Computed values

Within r²SCAN, the (110) facet of BaSrAuGe3 (No. 69) is found to have a surface formation energy of 0.67 J/m^2.
ScMo2O6 (No. 136) was studied in HSE06 (remark: the magnetic order is undecided), where its net magnetization equals 0.33 μB per atom.
Within r²SCANh, Y17Bi6AlO36 (P1) is found to have a mean atomic volume of 15.2 Å³ per atom.
NbPdTe2 (P21/c) (scheme: MBD-FI, parts: layers) was studied in HSE06+TS (on r²SCAN+rVV10's structures), where its HSE06+TS exfoliation energy equals 31.8 meV Å⁻².
Nb4V2Si5 (No. 72) was studied in r²SCAN, where its net magnetization equals 0.00 μB per atom.
Within r²SCAN, the (001) surface of PrPdHg5 (P4/mmm) (remark: on (001), nearest to Pd) is found to have an activation barrier E_a for H2S(ads) dissociation calculated with the r2SCAN functional of 0.62 eV, an energy barrier for dissociating gaseous H2S on the surface (r²SCAN) of 0.27 eV, a H2S dissociated-state energy with the fragments next to each other (r2SCAN meta-GGA) of -0.18 eV and a DFT-r2SCAN transition-state energy for bond cleavage in H2S of 0.266 eV.
The (017) facet of ZnGaPbBi3 (No. 44) was studied in r²SCAN+rVV10, where its surface formation energy equals 0.45 J/m^2.
Within HSE06+D3, Zr3Pd3Sb4 (I-43d) is found to have a calculated energy gap of 0.83 eV.
Within r²SCAN, zinc-blende GaN (F-43m) is found to have a mean atomic volume of 11.4 Å³ per atom. Experiment gives GaN (P63mc) a volume of 11.52 Å³/atom (diffraction).
Heusler CeAu2In was studied in r²SCAN, where its density equals 11.94 g/cm³, its decomposition energy ΔE_d (compound minus competing phases) equals 1 meV/atom, its atomisation energy per atom equals 4.03 eV atom⁻¹ and its density of states at the Fermi level equals 0.58 per eV per atom.
Gallium on the titanium site in Zr2TiO6 (No. 136) was studied in r²SCAN, against HSE06's band edges, where its depth of the donor charge transition level from the CBM equals 4.02 eV, its acceptor transition level relative to the valence band maximum equals 0.36 eV and its deepest defect level measured from the nearest band edge equals 0.36 eV.
Within r²SCAN, the (101) facet of HfZn2Al (No. 123) is found to have a work function of 4.08 eV.
BaPd3Hg2 (No. 191) (element: Ba) was studied in PBEsol, harmonic, where its lowest zone-centre optic phonon wavenumber calculated with PBEsol (negative when imaginary) equals -13 cm⁻¹, its highest Γ-point phonon frequency without LO-TO splitting (PBEsol) equals 195 cm⁻¹, its PBEsol-calculated frequency of the lowest-lying cell-doubling phonon (negative for an unstable mode) equals -13 cm⁻¹, its PBEsol frequency of the most unstable phonon mode (negative, or 0 if no mode is unstable) equals -13 cm⁻¹ and its maximum lattice vibrational frequency at the PBEsol level equals 204 cm⁻¹.
Within DD-RSH-CAM with spin-orbit coupling, In4S5 (No. 12) is found to have a calculated E_g^dir − E_g (DD-RSH-CAM) of 0.05 eV.
Within r²SCAN, BaSm4Si3O12Se (No. 174) is found to have a compression modulus of 121 GPa.
Ca3HgTi8F40 (No. 8) was studied in PBE0, where its heat of formation equals -3.55 eV atom⁻¹.
The (110) facet of A15 Nb3Te was studied in the study of adsorption in HSE06 (starting from r²SCAN's structures), where its ΔE_O* (HSE06) equals -2.166 eV.
Ga2BiSb (No. 122) was studied in r²SCAN, where its net magnetization equals 0.00 μB per atom.
Within r²SCAN, the (110) facet of MnCoGa (No. 107) (remark: on (110), next to Co and Mn) is found to have a H2 dissociated-state energy with the fragments next to each other (r2SCAN meta-GGA) of -0.74 eV.
DyBiSe3 (No. 160) was studied in rev-vdW-DF2, where its heat of formation equals -1.11 eV atom⁻¹.
Within r²SCAN, MgMoN2 (No. 194) is found to have a mean atomic volume of 10.0 Å³ per atom. When it is measured, the volume is 9.68 Å³/atom (298 K, diffraction).
A dilute Sb solute in FeCo8 (I4/mmm) was studied in r²SCAN, where its dissolution energy of antimony equals 0.89 eV, its enthalpy of solution of Sb at saturation equals 1.08 eV and its Sb solute misfit volume ΔV equals 7.8 Å³.
The (0001) facet of Hf2S (No. 194) was studied in r²SCAN+rVV10, where its work function equals 4.99 eV.
Rb2Zn3F8 (No. 166) was studied in HSE06, where its calculated E_g^dir equals 6.54 eV.